DFT results

crystal	space group	system	lab value	functional	remark	result
ZrS3	P21/m	-	a = 5.134, b = 3.636, c = 9.003 Å (powder XRD, on the paper's own axes)	r2SCAN+rVV10	-	lattice constant a 5.147 Å; lattice constant b 3.637 Å; lattice constant c 9.014 Å
BeCdHg6Se8	No. 111	neutral vacancy on the Hg sublattice (VHg) (site 3 of 3), 32-site supercell, all Δμ = 0 relative to the elemental phases	-	r2SCAN	doubtful: it includes the strain energy of another functional's geometry	formation energy 1.80 eV